At the PET-MAD-S 1.6+D3(BJ) (machine-learned potential) level, Ca4TeSe3 in R-3m shows a mean atomic volume of 27.1 Å³ per atom.

According to DFT-r2SCAN, ordered Zn0.5Cd0.5At2 in P2221 (superlattice, 2/2 stacking) has a mean atomic volume of 44.3 Å³ per atom.

At the DFT-PBEsol level, ordered Mg0.4Cd0.6S in R3m (under biaxial strain of +1.5% in the (0001) plane) shows a mean atomic volume of 24.2 Å³ per atom.

According to CHGNet 0.3.0+D3(BJ) (machine-learned potential), ZrSe2 (zirconium selenide) in R-3m (under 1 GPa) has a mean atomic volume of 24.1 Å³ per atom.

According to rMS-RPBEl, RhPt2Zn intermetallic in P4/mmm has a mean atomic volume of 14.3 Å³ per atom.

According to SevenNet-0 (machine-learned potential), SrZnO2 (strontium zinc oxide) in R-3m (under biaxial strain of +1.2% in the (0001) plane) has a mean atomic volume of 20.1 Å³ per atom. When unstrained SrZnO2 (Pnma) is measured, the volume is 13.90 Å³/atom (diffraction).

At the DFT-HSE06 level, Pt4Si in I4/m shows a mean atomic volume of 15.1 Å³ per atom.

According to DFT-PBEsol, HgPb3Se2Te2 in R-3m has a mean atomic volume of 29.2 Å³ per atom.

According to PET-MAD-S 1.6 (machine-learned potential), OsRuSb4 (osmium ruthenium antimonide) in P2/m has a mean atomic volume of 21.7 Å³ per atom.

According to DFT-PBEsol, BaCu2Bi2 in P4/nmm has a mean atomic volume of 24.7 Å³ per atom.

According to WC, TaNbCo2Si2 in P-4m2 (-0.75% biaxial strain in the (001) plane) has a mean atomic volume of 14.4 Å³ per atom.

At the DFT-r2SCAN level, Ta2Ru6Al3Zn intermetallic in I4mm shows a mean atomic volume of 14.2 Å³ per atom.

At the DFT-HSE06 level, Ti5NbCN5 in P3m1 shows a mean atomic volume of 9.6 Å³ per atom.

At the DFT (LDA) level, L-SbOF shows a mean atomic volume of 15.3 Å³ per atom. Experiment gives it a volume of 16.62 Å³/atom (diffraction).

According to DFT (LDA), GeBi4STe6 in P-3m1 has a mean atomic volume of 30.5 Å³ per atom.

According to MACE-MPA-0 (machine-learned potential), Al5N2P3 in Imm2 has a mean atomic volume of 16.0 Å³ per atom.

According to r2SCAN-L, LaNi2As2 in I4/mmm (-1.5% biaxial strain in the (001) plane) has a mean atomic volume of 17.5 Å³ per atom.

At the DFT-r2SCAN level, ordered Mg0.25Zn0.75S0.75Se0.25 in Amm2 (under biaxial strain of -3% in the (001) plane) shows a mean atomic volume of 20.6 Å³ per atom.

According to Hartree-Fock, Mg4ZnCdSe6 in C2/m has a mean atomic volume of 22.2 Å³ per atom.

According to MACE-MPA-0 (machine-learned potential), BaGa2Se4 (barium gallium selenide) in I4/m has a mean atomic volume of 29.9 Å³ per atom.

According to HSEsol, ordered In0.25Ga0.75P0.5Sb0.5 in Pm (uniaxial strain ε = -3% along [100]) has a mean atomic volume of 24.5 Å³ per atom.

According to DFT-PBEsol, Zr3TaNi2 intermetallic in Fmm2 has a mean atomic volume of 16.9 Å³ per atom.

At the DFT-HSE06 level, MnGa intermetallic in Pm-3m shows a mean atomic volume of 16.3 Å³ per atom.

According to HISS+SOC, PbZn3Se4 (lead zinc selenide) in R3m has a mean atomic volume of 26.0 Å³ per atom.

According to r2SCAN+D3(BJ)-ATM, Au4H4SeS3 in Cm (-2.4% biaxial strain in the (100) plane) has a mean atomic volume of 18.8 Å³ per atom.

According to DFT-r2SCAN, HfTi2Fe6Sn3 in Immm has a mean atomic volume of 13.8 Å³ per atom.

At the DFT-r2SCAN level, Ba3As2P in P-62m shows a mean atomic volume of 35.3 Å³ per atom.

At the HSE03 level, ScCu4In intermetallic in F-43m shows a mean atomic volume of 14.8 Å³ per atom.

According to r2SCAN+D4, Cd2Rb2F4BrCl in I4mm has a mean atomic volume of 23.4 Å³ per atom.

According to DFT-PBEsol, CdZnSeTe in I212121 (at 4 GPa) has a mean atomic volume of 26.1 Å³ per atom.

At the DFT-PBEsol level, NiPt2 intermetallic in I4/mmm shows a mean atomic volume of 13.6 Å³ per atom.

According to DFT-PBEsol, Hg3STe2 in Cc has a mean atomic volume of 31.1 Å³ per atom.